Computed values

[LAK] rock-salt NbC in Fm-3m (remark: without LO-TO splitting): highest phonon wavenumber at q = 0 (without LO–TO splitting) = 495 1/cm [experimental value: zone-centre TO phonon 567 cm⁻¹ (zone-centre optical mode, TO and LO not distinguished)]
[PBE] Ga1 In2 O6 Sc1 in R3, (0001) plane strained biaxially by -3.6%: V/N = 12 Å^3/atom
[PBE] Li3N-type trisodium nitride (remark: doubtful): mean density of states in a window of roughly ±0.2 eV centred on EF = 0.103 states/eV per atom
[PBE] rock-salt indium mononitride in Fm-3m: V/N = 13 Å^3/atom [experimental value: InN (P63mc): volume 15.39 Å³/atom (diffraction)]